DFT results

Within PBE0@PBE, a two-dimensional structure of ordered WS1.5Se0.5 is found to have a calculated lowest direct bandgap of 3.010 eV. Within PET-OMat-S (machine-learned potential), Sn2C3Si3 in Cm (+2.25% uniaxial strain along [001], other dimensions held) is found to have an elastic strain energy of 5.853 meV/atom and a σ (uniaxial, tension positive) of 5.260 GPa. monoclinic Ir3NiSi4 in Pm, monoclinic was studied in revPBE, where its cell volume per atom equals 14 A^3/atom. Within PBEsol, GdScTe2 in R-3m (+0.8% uniaxial strain along [1-100]) is found to have a cell length c of 20.61 angstrom, a density of 7.096 g/cm3, a nearest-neighbor distance averaged over all atoms of 2.956 angstrom, a smallest first-neighbour distance of gadolinium of 3.064 angstrom, a first-shell Gd bond distance (max.) of 3.066 angstrom and a mean strain normal to the load axis of -0.325 %. InGaSe2 in P-6m2 was studied in PBE+D3(BJ), where its cell volume per atom equals 27 A^3/atom. Within PBE+U, orthorhombic LiMnO2 in Fddd, orthorhombic is found to have a formation energy of -2.2 eV atom⁻¹. In experiments on LiMnO2 (Pmmn), the formation enthalpy is -839.4 kJ/mol (powder, 300 K). CoFe in P-6m2 was studied in LDA (remark: doubtful), where its cell volume per atom equals 10 A^3/atom. Experiment gives CoFe (Pm-3m) a volume of 11.66 Å³/atom (diffraction). Within PBE+U, KNa3EuSn6 in P63/mmc is found to have a formation energy of -0.3 eV atom⁻¹. WTaFe2 in Fm-3m was studied in SevenNet-l3i5 (machine-learned potential), where its Hill-averaged shear modulus GH equals 28.13 GPa, its E_VRH equals 81.00 GPa, its single-crystal elastic constant C11 equals 228.3 GPa, its single-crystal elastic constant C12 equals 222.1 GPa, its single-crystal elastic constant C44 equals 79.33 GPa and its isotropic Poisson ratio (VRH) equals 0.440. hexagonal WMo2N3 in P63/mmc, hexagonal (-2.4% isotropic strain within the (0001) plane) was studied in PET-OMat-S (machine-learned potential), where its cell volume per atom equals 10 A^3/atom. rhombohedral LaBiAl2O6 in R32, rhombohedral was studied in CHGNet 0.3.0+D3(BJ) (machine-learned potential), where its cell volume per atom equals 11 A^3/atom. Within PET-OMAD-S+D3(BJ) (machine-learned potential), Ca3SiSe in Imma is found to have a K0 of 40 GPa. Within r2SCAN, TaP in P-6m2 is found to have a unit-cell edge length a of 3.318 angstrom, a cell length c of 3.315 angstrom, a density of 11.13 g/cm3, a nearest-neighbor distance averaged over all atoms of 2.533 angstrom, a smallest first-neighbour distance of phosphorus of 2.533 angstrom and a first-shell P bond distance (max.) of 2.533 angstrom. When TaP (α) is measured, the density is 11.04 g/cm³ (X-ray). Within SevenNet-0 (machine-learned potential), monoclinic Hf2Ti3TaN6 in Cm, monoclinic is found to have a formation energy of -1.7 eV atom⁻¹. Within LDA, tetragonal NiAg in P4/mmm, tetragonal (cell parameters taken from NiCu) is found to have a Fermi velocity averaged over the Fermi surface of 3.893 10⁵ m/s and a largest local magnetic moment (spin contribution) of 0.000 μ_B. Within PBE, trigonal GaAl2SbAs2 in P3m1, trigonal is found to have a lowest optical phonon frequency at Γ (imaginary shown as negative) of 48.27 cm⁻¹.